First-principles data

Formula & Space group & Case & Theory & Volume [Å³/atom] & experiment \\
\hline
Mo & Im-3m & - & DFT-r2SCAN & 16 & volume 15.59 Å³/atom (diffraction) \\
HfGe3O8 & P-42m & - & DFT-PBEsol & 10 & - \\
CuPt-ordered Ga$_{0.5}$Al$_{0.5}$As & R3m & pressurized to 1 GPa & DFT-r2SCAN & 23 & - \\
Ruddlesden-Popper Sr$_2$ZrO$_4$ & - & pressurized to 4 GPa & rigid-ion Morse (force field) & 15 & - \\
TiW$_2$ & I4/mmm & - & DFT-PBEsol & 16 & - \\
PbGe$_5$C$_2$ & P3m1 & - & GFN1-xTB (tight binding) & 19 & - \\
TiNiAl$_2$ & I4/mmm & +4.5% axial strain in the [001] direction & MACE-MPA-0 (machine-learned potential) & 14 & - \\
KCuMnN2 & P-4m2 & - & SevenNet-0 (machine-learned potential) & 15 & - \\